First-principles data

a (001)-oriented YSeO3F surface [No. 14] (film thickness 10.6 Å) was studied in PBEsol, where its E_vac − E_CBM equals 3.40 eV.
The (101) surface of Ge [P42/mnm] (9.7 Å film, hydrogen-capped) was studied in rev-vdW-DF2, where its E_vac − E_CBM equals 3.77 eV.
Within PBEsol, a 2D sheet of AcFI2 is found to have an E_vac − E_CBM of 3.31 eV.
a (010)-oriented HgZnS2 surface [No. 8] (film thickness 5.9 Å) was studied in GAM, where its E_vac − E_CBM equals 4.14 eV.
a (11-20)-oriented Sn4GeTe5 surface [No. 166] (film thickness 6.6 Å) was studied in HSE06 (remark: doubtful: the cells may differ in a second way, such as a distortion that only some of them made, so their differences needn't come from the stated change), where its E_vac − E_CBM equals 4.27 eV.
Within r2SCAN, a (001)-oriented rock-salt potassium bromide surface (film thickness 19.7 Å) is found to have an E_vac − E_CBM of 1.18 eV. As measured, KBr (Fm-3m) has an electron affinity of 0.9 eV (published photoelectric threshold minus luminescence-excitation gap).
Within r2SCAN, a (100)-oriented hafnium germanate surface [No. 113] (film thickness 4.6 Å) is found to have an E_vac − E_CBM of 4.61 eV.
a (010)-oriented InGaP2 surface [No. 8] (film thickness 6.0 Å) was studied in r2SCAN+SOC, where its E_vac − E_CBM equals 4.69 eV.
Within HSE06, a (100)-oriented BaMgY2O5 surface [No. 71] (film thickness 3.8 Å) is found to have an E_vac − E_CBM of 1.36 eV.
a (10-10)-oriented In2AlAs3 surface [No. 186] (film thickness 10.9 Å) was studied in PBEsol, where its E_vac − E_CBM equals 4.14 eV.
a (110)-oriented Ca2Ge3O8 surface [No. 12] (film thickness 15.4 Å) was studied in LDA, where its E_vac − E_CBM equals 3.98 eV.
a (110)-oriented Cu2SnSSe2 surface [No. 36] (film thickness 17.6 Å) was studied in r2SCAN, where its E_vac − E_CBM equals 4.86 eV.